Calculated properties

CdZn3S3Se (P3m1), +3% biaxial strain in the (0001) plane
functional: PBEsol
remark: without LO-TO splitting
ω_max(Γ): 326 cm-1

indium gallium aluminum oxide InGa₂AlO₆ (#8), [001] axis strained uniaxially by -2%
functional: PBE
remark: doubtful
hole conductivity effective mass (directional harmonic mean): 3.089 m_e

cobalt boride Co₄B₃ (#15), [010] axis strained uniaxially by +1.5%
functional: PET-OMat-S (machine-learned potential)
strain energy per atom: 1.575 meV/atom
uniaxial tensile stress (negative in compression): 4.321 GPa

YPbPS (P4/mmm)
functional: r²SCAN
density of states within about 0.2 eV of the Fermi energy: 0.040 states/eV per atom

Br₄Ge (#215), biaxial ε∥ = +4.5%, (001) plane
functional: rev-vdW-DF2
strain energy per atom: 3.785 meV/atom
mean biaxial stress (tension positive): 0.364 GPa

NbMo intermetallic (#141)
functional: rev-vdW-DF2
remark: doubtful: it includes the strain energy of another functional's geometry
E − E(Cmmm ordering): 0.667 meV/atom

In₅Bi₃ intermetallic (#140), [110] axis strained uniaxially by -3%
functional: LDA
unit cell dimension a: 8.201 Å
unit-cell parameter c: 12.82 Å
crystal density: 9.262 g/cc
average nearest-neighbor distance ⟨dNN⟩: 3.146 Å
shortest Bi–X distance (X in the first shell): 3.067 Å
d_max from Bi to its first coordination shell: 3.547 Å
expt.: unstrained In5Bi3 (I4/mcm): a = 8.544, c = 12.68 Å (X-ray powder diffraction)

CoZnO2 (P3m1)
functional: PET-OMat-S (machine-learned potential)
remark: not the ground state
volume per atom: 12.4 Å³ per atom

potassium cobalt lead oxide KCoPbO₄ (#62)
functional: r²SCAN
max. atomic spin moment ms: 2.810 μB

high-temperature tetragonal NbO₅P, input structure in space group P4/n
functional: rSCAN
remark: doubtful: it includes the strain energy of another functional's geometry
ΔE (vs. Pnma phase): 3.58 meV/atom

titanium niobium silicide TiNbSi₂ (#123)
functional: PET-MAD-S 1.6 (machine-learned potential)
isotropic shear modulus μ (Hill approximation): 47.68 GPa
VRH Young's modulus: 127.4 GPa
C11: 201.7 GPa
C12: 165.1 GPa
C13: 23.37 GPa
C33: 336.6 GPa

potassium manganese nickel oxide K₃MnNiO₄ (#63)
functional: r²SCAN
max. atomic spin moment ms: 3.590 μB

ReNb intermetallic (#221), under 4 GPa
functional: PET-OMat-S (machine-learned potential)
bulk modulus B0: 277 GPa

TiTaMo4 (Amm2), +2.4% uniaxial strain along [001], other dimensions held
functional: EAM (force field)
strain energy per atom: 9.735 meV/atom
uniaxial tensile stress (negative in compression): 7.828 GPa

rubidium thorium fluoride Rb₂ThF₆ (#189)
functional: SevenNet-0 (machine-learned potential)
formation energy per atom: -3.58 eV atom⁻¹

hafnium zirconium tin sulfide HfZrSnS₆ (#156)
functional: rev-vdW-DF2
computed band gap: 0.00 eV

YAlO3 (R-3c), +1% uniaxial strain along [0001]
functional: PBEsol
volume per atom: 10.1 Å³ per atom
expt.: unstrained YAlO3 (P63/mmc): volume = 12.34 Å³/atom (diffraction)

terbium bismuth oxide Tb₂BiO₂ (#139)
functional: WC
net magnetic moment μ: 2.37 Bohr magnetons per atom

Mg2Sb (Fm-3m)
functional: PBEsol
density of states within about 0.2 eV of the Fermi energy: 0.664 states/eV per atom
⟨vF⟩: 7.729 10⁵ m/s

CdAl intermetallic (#227)
functional: MACE-MPA-0 (machine-learned potential)
remark: without LO-TO splitting
ω_max(Γ): 148 cm-1

lanthanum manganese aluminum oxide La₂MnAlO₆ (#123), under 4 GPa
functional: HSE06
max. atomic spin moment ms: 3.339 μB

GeNi₃Pt₃Si₅ (#6), +1.2% [010]/[001] shear strain
functional: PBEsol
average nearest-neighbor distance ⟨dNN⟩: 2.395 Å
shortest Si–X distance (X in the first shell): 2.335 Å
d_max from Si to its first coordination shell: 3.040 Å

B1 NZr
functional: PBE
crystal density: 7.177 g/cc
unit cell dimension a: 4.601 Å
mean Zr-site bond distance (CN = 6): 2.300 Å
expt.: density = 7.09 g/cm³ (cubic, 298 K), a = 4.574 Å (cubic)

Ga₄SSe₂Te (#156), biaxial ε∥ = -2.4%, (0001) plane
functional: HSE06@PBE
computed band gap: 1.05 eV